1. Au3In (space group Pmmn): PBEsol unit-cell edge length a 4.707 Å, cell length b 5.911 Å, c lattice constant 5.144 Å; vs measured: a = 4.746, b = 5.864, c = 5.168 Å (diffraction, on the paper's own axes)
2. (10-10) hexagonal BiIn surface (space group P6_3/mmc, hexagonal), 14.4 Å film: PBEsol work function φ 4.3 eV
3. CaSnF2I2 (space group P4mm), sheet, 1 layer: HSE06@PBE (remark: doubtful) CBM depth below vacuum 3.4 eV
4. Ag3Au, (111) film, about 7 Å thick: PBEsol electronic DOS in a window of about ±0.2 eV centered on the Fermi energy 0.499 states/eV per atom
5. RhAl3 (space group Pm-3m), (111) surface, 17.7 Å film: WC computed electronic band gap 0.0 eV
6. rhombohedral Bi2GeTe4 (space group R3m, rhombohedral), freestanding sheet, 1 layer: HSE06 computed smallest direct gap 0.892 eV; vs measured: bulk Bi2GeTe4 (R-3m): band gap 0.18 eV
7. monoclinic Ge3O8Si (space group C2, monoclinic): MACE-MPA-0+D3(BJ) (machine-learned potential) volume 15 Å^3/atom
8. orthorhombic PtSi (space group Pnma), Sb substituting for Si, 12.5% Sb: PBEsol unit-cell edge length a 5.735 Å, cell length b 3.648 Å, c lattice constant 5.969 Å, doped-site bond distance d_avg, averaged over the 8 nearest neighbours 2.760 Å, relative change in volume per atom 4.828 %
9. SnSi3CGe3 (space group Cm), (010) surface, 9.6 Å film: SevenNet-0 (machine-learned potential) surface energy γ 0.7 J m-2
10. (110) cubic TeZn surface (space group F-43m, cubic), 8.6 Å film: PBEsol CBM depth below vacuum 3.3 eV; vs measured: TeZn (cubic, F-43m): electron affinity 3.5 eV
11. CdInGaSe4 (space group I-4): PBE+D3 harmonic mean of the directional hole effective masses 0.297 m₀
12. Sc2GaAlN4 (space group Cm): PBE calculated density 4.847 g/cm^3, nearest-neighbor distance averaged over all atoms 2.121 Å, unit-cell edge length a 10.21 Å, cell length b 3.081 Å, c lattice constant 5.353 Å, lattice angle β of the conventional cell 99.17 degrees